Simulation summary

1T-TiTe2 [P-3m1]
functional: r2SCANh
lattice constant a: 3.807 Å
lattice constant c: 6.924 Å
lab value: a = 3.782, c = 6.552 Å (hexagonal)

ZnAs [Pbca]
functional: optB86b-vdW
lattice constant a: 5.705 Å
lattice constant b: 7.260 Å
lattice constant c: 7.558 Å
lab value: a = 5.679, b = 7.277, c = 7.559 Å (powder, X-ray diffraction, on the paper's own axes)

orthorhombic EuZnGeS4 [Fddd]
functional: r2SCAN+D3
net moment: 0.50 μB/atom

rhombohedral MnPSe3 [R-3]
functional: hybrid DFT (HSE06)
calculated least direct gap: 2.59 eV
lab value: band gap = 2.5 eV